Computed values

| crystal | symmetry | system | method | remark | result | experiment |
|---|---|---|---|---|---|---|
| PdAu3Sn6 | P3m1 | - | TASK | doubtful: the average over energy may be far from the value at the Fermi level itself, and can even change the other way | mean density of states in a window of roughly ±0.2 eV centred on E_F 0.361 states/eV per atom | - |
| RbAg2AuSe2 | C2/m | - | r2SCAN | - | theoretical band gap 1.78 eV | - |
| CaS2C2O6F6 | R-3 | -2.4% biaxial strain in the (0001) plane | r2SCAN+D3(BJ) | - | electron effective mass 0.96 m_0 | - |
| Sr₄TeSe₃ | P4/mmm | - | SevenNet-0 (machine-learned potential) | - | softest optical mode frequency at q = 0 (negative if unstable) 40.69 cm-1 | - |
| Cd2Hg2Te3S | P1 | -2% uniaxial strain along [001] | r2SCAN+D3(BJ) | - | theoretical E_g^dir 0.277 eV | - |
| NbRuIrCu | Pmmm | - | revTPSS | - | theoretical band gap 0.00 eV | - |
| wurtzite-stannite Cu₂CdGeS₄ | - | - | LDA | - | atomic volume 19.1 A^3/atom | volume = 19.85 Å³/atom (diffraction) |
| GdY₂Ag₃In₃ | Amm2 | (001) biaxial strain, ε_∥ = +1%, ε_⊥ = 0 | PBEsol | - | magnetic moment 0.79 Bohr magnetons per atom | - |
| MgHgZn₂S₄ | I-42m | - | HSE06 | - | atomic volume 22.0 A^3/atom | - |
| AlMo₅ | Cmmm | - | r2SCAN | - | atomic volume 15.5 A^3/atom | - |
| ScGaAl₂O₆ | P-3m1 | - | SevenNet-l3i5+D3(BJ) (machine-learned potential) | - | softest optical mode frequency at q = 0 (negative if unstable) 113.2 cm-1 | - |
| Rb₂SrF₂I₂ | I4/mmm | with the lattice vectors of Rb₂CaF₂I₂ | PBEsol | - | θ_D from the mean sound velocity 204.8 K | - |
| Ti₃HfCN₃ | P4/mmm | - | rev-vdW-DF2 | doubtful: it includes the strain energy of another functional's geometry | E_form -1.77 eV per atom | - |
| Cs₂PdO₂ | Immm | - | MACE-MPA-0 (machine-learned potential) | - | E_form -1.00 eV per atom | - |
| Zn4Pb3SiAs8 | C2 | - | LDA | - | mean density of states in a window of roughly ±0.4 eV centred on E_F 0.170 states/eV per atom | - |
| CH₃Br | Cmc2₁ | - | HSE06+D3 | - | theoretical E_g^dir 6.120 eV | - |